Calculated properties

Q: What does PET-MAD-S 1.6+D3(BJ) (machine-learned potential) give for CaBiS2Br (space group C2/m)?
A: The lowest zone-center optical phonon frequency (negative if imaginary) is 31.52 cm^-1, the average κL at 300 K is 1.690 W/mK and the average κL at 300 K (isotopically pure) is 1.697 W/mK.

Task: estimate the DFT-PBEsol result for Ca2Cu2SiGe (space group No. 187) (same cell size and shape as Ca2Zn2SiGe) (remark: without LO-TO splitting).
Answer: highest-frequency Γ mode without LO–TO splitting 258 cm^-1

Task: estimate the PET-OMat-S (machine-learned potential) result for Sc3Ti3W2Zn4 (space group I4/mmm).
Answer: shear modulus (VRH average) 35.27 GPa, Hill Young's modulus EH 94.26 GPa, max. Γ phonon freq. (computed cell) 249.1 cm^-1, polycrystalline Poisson's ratio ν (Hill average) 0.336, aggregate compressional wave velocity VP 4.448 km/s and transverse sound velocity vt of the polycrystalline aggregate 2.209 km/s

Q: What does DFT-PBEsol give for Al3AsSb2 (space group No. 156) ((0001) biaxial strain, ε = -1.6%)?
A: The E_strain is 5.597 meV/atom and the mean biaxial stress (tension positive) is -2.075 GPa.

Q: What does PET-OMat-S (machine-learned potential) give for Ag2CuRu (space group I-4m2) (remark: without LO-TO splitting)?
A: The highest-frequency Γ mode without LO–TO splitting is 204 cm^-1.

Task: estimate the DFT-HSE06 result for LaAlTe2 (space group No. 6) (uniaxial [001] strain of -2.4%).
Answer: unit cell dimension a 4.484 Å, b-axis lattice constant 4.435 Å, lattice constant c 6.169 Å, mass density 6.058 g/cm^3, average nearest-neighbor distance 2.848 Å and d_min(Al–first shell) 2.657 Å

Task: estimate the DFT (LDA) result for HP-Bi2O3 (space group P31c).
Answer: average volume per atom 15.3 Å^3/atom
In experiments on Bi2O3 (P-421c), the volume is 16.91 Å³/atom (diffraction).

Q: What does DFT-r2SCAN give for Y2S2Se (space group No. 71) (remark: without LO-TO splitting)?
A: The highest-frequency Γ mode without LO–TO splitting is 309 cm^-1.

Task: estimate the r²SCAN+D4 result for AuGaSe2O8 (space group C2/m).
Answer: lowest zone-center optical phonon frequency (negative if imaginary) -68.82 cm^-1, ε∞ (isotropic average) 3.318 and direction-averaged n(0) 1.821

Q: What does PET-MAD-S 1.6 (machine-learned potential) give for Na2CdSbH (space group No. 123)?
A: The bulk modulus B0 is 37 GPa.

Task: estimate the HSEsol result for Hf4O2AsTe (space group No. 187).
Answer: electronic DOS in a window of about ±0.2 eV centered on the Fermi energy 0.497 states/eV per atom

Q: What does DFT-HSE06 give for MgCd3Hg2S6 (space group No. 156) (+1.6% strain along [11-20], no Poisson relaxation)?
A: The lowest zone-center optical phonon frequency (negative if imaginary) is 24.11 cm^-1.

Task: estimate the DFT-PBEsol result for Cu2ZnI3Cl (space group No. 8).
Answer: ε∞ (isotropic average) 5.463 and direction-averaged n(0) 2.337

Q: What does MS1 give for KNaSnF6 (space group P312)?
A: The calculated lowest direct bandgap is 6.233 eV.

Q: What does DFT (LDA) give for CsRb2LaI6 (space group No. 146)?
A: The calculated bandgap is 3.37 eV.

Q: What does DFT-HSE06 give for TiRu5Si4 (space group No. 123) (remark: without LO-TO splitting)?
A: The highest-frequency Γ mode without LO–TO splitting is 484 cm^-1.

Task: estimate the DFT-r2SCAN result for Al5As3Bi2 (space group No. 160) (same cell size and shape as Al5As3Sb2) (remark: without LO-TO splitting).
Answer: highest-frequency Γ mode without LO–TO splitting 387 cm^-1

Task: estimate the r²SCAN+SOC result for C54 RuAl2 ((100) biaxial strain, ε = -1%).
Answer: calculated lowest direct bandgap 1.345 eV

Q: What does LDA (VWN) give for Sr2SnPbSi (space group Pm) (+2.4% biaxial strain in the (010) plane)?
A: The electronic DOS in a window of about ±0.2 eV centered on the Fermi energy is 0.520 states/eV per atom.

Task: estimate the DFT-r2SCAN result for NaCuSe (space group No. 194).
Answer: reciprocal of the direction-averaged inverse hole effective mass 0.181 m₀

Q: What does HISS give for SrScAlTeSe3 (space group No. 39)?
A: The calculated lowest direct bandgap is 3.397 eV.

Task: estimate the rVV10 result for InCl2Br (space group C2/m) (+1.5% shear strain between [010] and [001]).
Answer: E_strain 0.181 meV/atom and shear stress component 0.136 GPa

Task: estimate the PET-OMat-S (machine-learned potential) result for CrFe2Pd2 (space group No. 139).
Answer: bulk modulus B0 177 GPa

Task: estimate the MACE-MPA-0 (machine-learned potential) result for AuSbO2 (space group No. 11).
Answer: elastic-constant Debye temperature TD 146.7 K

Task: estimate the PET-OMat-S (machine-learned potential) result for germanium(IV) sulfide (GeS2) (space group No. 58).
Answer: average volume per atom 22.7 Å^3/atom
As measured, GeS2 (I-42d) has a volume of 22.88 Å³/atom (diffraction).

Task: estimate the MACE-MPA-0 (machine-learned potential) result for HfZr3B4 (space group Cm).
Answer: transverse sound velocity vt of the polycrystalline aggregate 3.650 km/s and elastic-constant Debye temperature TD 506.9 K

Task: estimate the DFT-r2SCAN result for ZnSiPSb (space group No. 9) ((001) biaxial strain, ε = +0.75%).
Answer: calculated bandgap 1.02 eV

Q: What does DFT-r2SCAN give for Ti2Cr (space group No. 63) ((001) biaxial strain, ε = -1.5%)?
A: The lowest zone-center optical phonon frequency (negative if imaginary) is 117.8 cm^-1.

Q: What does HISS give for Mg3ZnS3Te (space group No. 160)?
A: The average electron effective mass is 0.30 m₀.

Task: estimate the PBEsol+DMFT result for Pt2Co3 (space group R-3m) (on the lattice of Pt2Cu3).
Answer: long-time d-shell moment in the paramagnet (maximum over sites) 1.450 μ_B, maximum instantaneous local moment of a d shell 1.832 μ_B and QP mass enhancement 3.201

Q: What does PBEsol+D3(BJ) give for BeHg2Te3 (space group No. 156)?
A: The calculated bandgap is 0.00 eV.

Q: What does r²SCAN+D4 give for NaCuGaBO4 (space group No. 82)?
A: The reciprocal of the direction-averaged inverse hole effective mass is 7.065 m₀.